Crystal; Space group; System; Theory; Remark; Maximum zone-center phonon frequency (no LO-TO splitting) [cm⁻¹]; measured
CuCNS; P63mc; -0.8% uniaxial strain along [1-100]; PBEsol; without LO-TO splitting; 2197; unstrained CuCNS (3-layer polytype, R3m): highest zone-centre phonon 2173 cm⁻¹ (powder, Raman)
ordered In0.2Sc0.8N; I4/m, No. 87; -; PET-MAD-S 1.6 (machine-learned potential); without LO-TO splitting; 548; -
Ag2 Li2 Mo1 O4; C2/m, No. 12; -; CHGNet 0.3.0 (machine-learned potential); "doubtful: it relaxed to a cell whose proportions differ from the given one's by over 8%; without LO-TO splitting"; 542; -
N1 Ni1 V3; Pm-3m, No. 221; -; HSE06; without LO-TO splitting; 812; -
Cr2 Ni1 Sn3; Cmmm, No. 65; -; HSE06; "doubtful; without LO-TO splitting"; 288; -
ordered Cd0.75Hg0.25S0.25Te0.75; R3m, No. 160; -; MACE-MPA-0 (machine-learned potential); without LO-TO splitting; 160; -
Fe3 Ni5 Pt2; P3m1, No. 156; -; EAM (force field); without LO-TO splitting; 298; -
Mn3 Ru1 Si4 Y2; P-4m2, No. 115; -; PET-OMat-S (machine-learned potential); without LO-TO splitting; 403; -
ordered Cd0.75Zn0.25Se0.25Te0.75; P3m1, No. 156; -; Stillinger-Weber (force field); without LO-TO splitting; 266; -
As2 Ca1 Cu2; P4/nmm, No. 129; -; SevenNet-0 (machine-learned potential); without LO-TO splitting; 232; -
Ba2 Ga1 Mg6 Si2; Cm, No. 8; -; SevenNet-l3i5 (machine-learned potential); without LO-TO splitting; 251; -
CaAu4Ag2; I4/mmm; -; PET-OMAD-S (machine-learned potential); without LO-TO splitting; 224; -
Ga5 Pt2; R-3m, No. 166; -; PET-OMAD-S (machine-learned potential); without LO-TO splitting; 257; -
Al2 Ga3 N4 Sb1; Cm, No. 8; -; PET-OMat-S (machine-learned potential); without LO-TO splitting; 612; -
C2H14F4O5TeZr; P-1, No. 2; -; rVV10; without LO-TO splitting; 3466; -
Hf3 In3 Zr2; Immm, No. 71; -; PBEsol; without LO-TO splitting; 212; -